WMn3Co4P4 [Pm], +0.75% biaxial strain in the (100) plane / DFT-PBE / cell volume per atom: 12 Å³/atom
half-Heusler ZrCoSb / DFT-PBE / cell volume per atom: 19 Å³/atom
SnGe<sub>2</sub>O<sub>6</sub> [C222, No. 21] / SevenNet-0 (machine-learned potential) / cell volume per atom: 19 Å³/atom
indium gallium phosphide In<sub>2</sub>GaP<sub>3</sub> [P3m1, No. 156] / DFT-PBEsol / cell volume per atom: 24 Å³/atom
hcp Nb [P63/mmc] / DFT-PBEsol / cell volume per atom: 18 Å³/atom [observed: Nb (Im-3m): volume 18.07 Å³/atom (diffraction)]
CaTiMoO6 [P312], -1% uniaxial strain along [0001] / DFT-PBEsol / cell volume per atom: 12 Å³/atom
TaN (tantalum nitride) [P6<sub>3</sub>/mmc, No. 194] / PET-OMat-S (machine-learned potential) / cell volume per atom: 11 Å³/atom [observed: volume 9.89 Å³/atom (diffraction)]
magnesium cadmium zinc oxide Mg<sub>2</sub>CdZnO<sub>4</sub> [Pm, No. 6], under biaxial strain of -0.8% in the (001) plane / AM05 / cell volume per atom: 13 Å³/atom
TiSiC<sub>2</sub> [P3m1, No. 156], P3m1 atomic arrangement with 12% mixed pairs / DFT-PBE / cell volume per atom: 12 Å³/atom
Hf<sub>2</sub>N<sub>2</sub>ClBr [Pmm2, No. 25] / optB88-vdW / cell volume per atom: 20 Å³/atom
intermetallic IrCu [Pm-3m, No. 221] / DFT-PBEsol / cell volume per atom: 13 Å³/atom
intermetallic Co<sub>2</sub>NiAg [P3m1, No. 156], +0.5% [0001] uniaxial strain / DFT-PBEsol / cell volume per atom: 12 Å³/atom
palladium nickel germanide PdNiGe<sub>2</sub> [Pmn2<sub>1</sub>, No. 31], -1% [001] uniaxial strain / DFT-PBEsol / cell volume per atom: 15 Å³/atom
SrCaZrTiO<sub>6</sub> [I-4, No. 82], +1% [100] uniaxial strain / DFT (LDA) / cell volume per atom: 12 Å³/atom
SnSi<sub>5</sub>Ge<sub>6</sub> [P3m1, No. 156] / DFT-PBEsol / cell volume per atom: 23 Å³/atom
ordered Sb<sub>2</sub>Se<sub>1.5</sub>Te<sub>1.5</sub> [C2/m, No. 12], at a pressure of 3 GPa / MACE-MPA-0+D3(BJ) (machine-learned potential) / cell volume per atom: 27 Å³/atom
Pu2C3-type yttrium sesquicarbide / DFT-PBEsol / cell volume per atom: 13 Å³/atom
intermetallic Li<sub>3</sub>EuPt<sub>3</sub>Ni<sub>5</sub> [R3m, No. 160] / PBE+U / cell volume per atom: 15 Å³/atom
In3ScN4 [Pm] / SevenNet-0 (machine-learned potential) / cell volume per atom: 16 Å³/atom
InVCSn [P3m1, No. 156] / DFT-PBE / cell volume per atom: 20 Å³/atom
magnesium indium oxide Mg<sub>2</sub>In<sub>2</sub>O<sub>5</sub> [P6<sub>3</sub>/mmc, No. 194], under biaxial strain of +2% in the (11-20) plane / DFT-PBE / cell volume per atom: 14 Å³/atom
titanium niobium nitride TiNbN<sub>2</sub> [P4/mmm, No. 123], under biaxial strain of +0.75% in the (001) plane / DFT-PBE / cell volume per atom: 10 Å³/atom
Ti3WIrCu5 [Amm2], at 4 GPa / DFT-PBEsol / cell volume per atom: 13 Å³/atom
InB<sub>7</sub>N<sub>8</sub> [Imm2, No. 44] / rev-vdW-DF2 / cell volume per atom: 10 Å³/atom